crystal; symmetry; system; theory; remark; volume [Å³ per atom]; expt.
MoSnO5; Amm2; -; MACE-MPA-0 (machine-learned potential); -; 14.4; -
Eu2STe; P4/mmm; -; GGA-PBE; -; 30.1; -
TlInNP; R3m; at 3 GPa; LDA; -; 20.0; -
L12 Al3Li; -; -; GGA-PBE; -; 16.3; -
disodium oxide; Fm-3m; +2.4% biaxial strain parallel to (110); GGA-PBEsol; -; 14.6; unstrained Na2O (Fm-3m): volume 14.25 Å³/atom (diffraction)
NiBaS2; P4/nmm; uniaxially strained by -1% along [110]; GGA-PBEsol; -; 20.5; unstrained NiBaS2 (P4/nmm): volume 21.82 Å³/atom (diffraction)
Mn2NBr; R-3m; -; GGA-PBEsol; not the ground state; 12.7; -
BiIn3Pd8; P-6m2; -; GGA-PBE; -; 17.7; -
Zr8CaBa7O24; Pm-3m; -; GGA-PBE; -; 15.1; -
Al5Nb3; Pmmm; -; GGA-PBEsol; -; 16.0; -
GeSi3; P2/m; -; r²SCAN; -; 20.7; -
Ga2NbSc; Pmm2; -; GGA-PBEsol; -; 17.7; -
alpha-beryllia; -; +0.8% biaxial strain parallel to (10-10); revPBE+D3(BJ); -; 6.9; unstrained BeO (P63mc): volume 6.90 Å³/atom (diffraction)
ThSbS; P4/nmm; -; SevenNet-0 (machine-learned potential); -; 25.7; -
AlCu3; P4/mmm; -; EAM (force field); -; 13.3; -
Hg2SeS; P-4m2; -2.4% biaxial strain parallel to (100); LDA; -; 25.9; -
ZnMg2O3; P-6m2; +0.5% biaxial strain parallel to (0001); r²SCAN; -; 11.1; -
NbTa4C5; R-3m; uniaxially strained by -2% along [0001]; SevenNet-0 (machine-learned potential); -; 11.2; -
SiSnGe2O8; Cmmm; -; SevenNet-0 (machine-learned potential); -; 10.0; -
Nb6Fe6CuZn16; Fm-3m; -; GGA-PBE; -; 14.5; -
RuTiHf2N4; Pmmm; -; SCAN; -; 10.6; -
VN; Fm-3m; -; MACE-MPA-0 (machine-learned potential); -; 8.4; volume 8.77 Å³/atom (diffraction)
InTiO3; R3c; -; LDA; -; 11.0; -
SnZn4SiO8; F-43m; -; GGA-PBEsol; -; 10.6; -